Simulation summary

crystal, symmetry, case, method, remark, result, experiment
trigonal Mn2SrAs2, P-3m1, -, PBEsol, not the ground state, lattice constant a 3.953 Å; lattice constant c 7.252 Å, -
monoclinic Ge3Si3P4As2, Cm, -, PBE+D3(BJ), -, lattice constant a 15.03 Å; lattice constant b 3.647 Å; lattice constant c 9.118 Å; density 3.898 g/cm³; mean distance to the nearest neighbour 2.329 Å; β of the conventional cell 101.1 °, -
C49 HfSi2, Cmcm, -, PBEsol, -, lattice constant a 3.659 Å; lattice constant b 14.39 Å; lattice constant c 3.643 Å; density 8.125 g/cm³; mean distance to the nearest neighbour 2.558 Å; shortest distance between two atoms 2.414 Å, "a = 3.677, b = 14.55, c = 3.649 Å (X-ray diffraction, on the paper's own axes), density 8.03 g/cm³ (theoretical density)"
diamond-cubic Ge, Fd-3m, "P substituting for Ge, 1 in 54", PBE, -, lattice constant a 5.768 Å; mean distance from the doped site to its 4 nearest neighbours 2.472 Å; change in volume per atom 0.211 %, -